Within DFT-HSE06, V$_{2}$Sn$_{3}$S$_{6}$Se$_{4}$ [#156] (remark: doubtful) is found to have a calculated E$_{gap}$ of 0.52 eV.

UBi$_{2}$O$_{6}$ [#164] (+2% biaxial strain in the (0001) plane) was studied in DFT-PBEsol, where its ΔE vs. the undeformed cell equals 8.080 meV/atom and its mean in-plane normal stress in the tension-positive convention equals 4.625 GPa.

Within MS2, GaIn$_{2}$N$_{3}$ [#44] is found to have an average volume per atom of 14.0 Å3/atom.

Within DFT-PBEsol, Nb3TiC2Sn2 [P3m1] is found to have a density of states N(E) averaged over approximately E$_{F}$ ± 0.2 eV of 0.530 states/eV per atom, a Hill-averaged shear modulus G$_{H}$ of 82.95 GPa, a VRH Young's modulus of 212.7 GPa, an elastic stiffness coefficient c$_{11}$ of 249.5 GPa, an elastic stiffness coefficient c$_{12}$ of 77.78 GPa and an elastic stiffness coefficient c$_{13}$ of 142.1 GPa.

Within EAM (force field), Pd$_{3}$Cu$_{2}$ [#166] is found to have a bulk elastic modulus of 167 GPa.

Within DFT-PBEsol, ScAuAl [#190] is found to have an average volume per atom of 18.1 Å3/atom.

Within DFT-HSE06, AgInSn [#12] (-2% uniaxial strain along [001]) (remark: doubtful: it relaxed to a cell whose proportions differ from the given one's by over 8%) is found to have an average volume per atom of 24.8 Å3/atom.

Within PBEsol+DMFT, CoAl5 [P-3m1] (on the lattice of PtAl5) is found to have a maximum long-time d-shell magnetic moment in the paramagnetic phase of 0.421 μ_B, a largest instantaneous d-electron local moment of 1.442 μ_B and a quasiparticle mass renormalisation of 1.556.

Within DFT-PBEsol, Ba$_{2}$MnVO$_{6}$ [#225] (at 10 GPa) is found to have a density of states N(E) averaged over approximately E$_{F}$ ± 0.2 eV of 0.208 states/eV per atom, an electron spin polarization in an energy window around E$_{F}$ of -61.18 % and a maximum spin magnetic moment on a single atom of 2.179 μ_B.

Measurements on unstrained GeAsSe (Pnna) find a volume of 24.94 Å³/atom (diffraction). Within PET-MAD-S 1.6+D3(BJ) (machine-learned potential), GeAsSe [#52] (+1.5% biaxial strain in the (001) plane) is found to have an average volume per atom of 26.0 Å3/atom.

Sc$_{3}$AuO$_{6}$ [#2] was studied in MACE-MPA-0 (machine-learned potential), where its lowest optical-branch frequency at the BZ center (negative for an imaginary mode) equals 118.5 cm-1.

Within r²SCAN+SOC, CrFe$_{3}$Te$_{4}$ [#215] is found to have a density of states N(E) averaged over approximately E$_{F}$ ± 0.2 eV of 0.442 states/eV per atom, a maximum spin magnetic moment on a single atom of 2.586 μ_B and a max. abs. orbital moment on a single atom of 0.100 μ_B.

Mg5NiIn [P4/mmm] was studied in MACE-MPA-0 (machine-learned potential), where its elastic stiffness coefficient c$_{44}$ equals 27.04 GPa, its Poisson's ratio (Hill) equals 0.277, its polycrystalline P-wave velocity equals 4.692 km/s, its v$_{t}$ (polycrystal) equals 2.607 km/s and its θ$_{D}$ from elastic constants equals 312.8 K.

Ir$_{8}$Li$_{3}$ZnGe$_{4}$ [#139] was studied in DFT-r2SCAN, where its elastic stiffness coefficient c$_{33}$ equals 327.6 GPa, its elastic stiffness coefficient c$_{44}$ equals 71.75 GPa, its Poisson's ratio (Hill) equals 0.303, its polycrystalline P-wave velocity equals 4.629 km/s, its v$_{t}$ (polycrystal) equals 2.460 km/s and its θ$_{D}$ from elastic constants equals 346.4 K.

ordered CdSe$_{0.75}$Te$_{0.25}$ [#8] (+2.4% biaxial strain in the (100) plane, other dimensions held) was studied in mBJ, where its electron band mass equals 0.17 m₀.

Within PBE+U, Tl3VF7 [Cm] is found to have a lattice constant a of 8.814 Å, a b lattice parameter of 8.420 Å, a unit cell dimension c of 7.087 Å and a conventional unit-cell parameter β of 120.8 deg.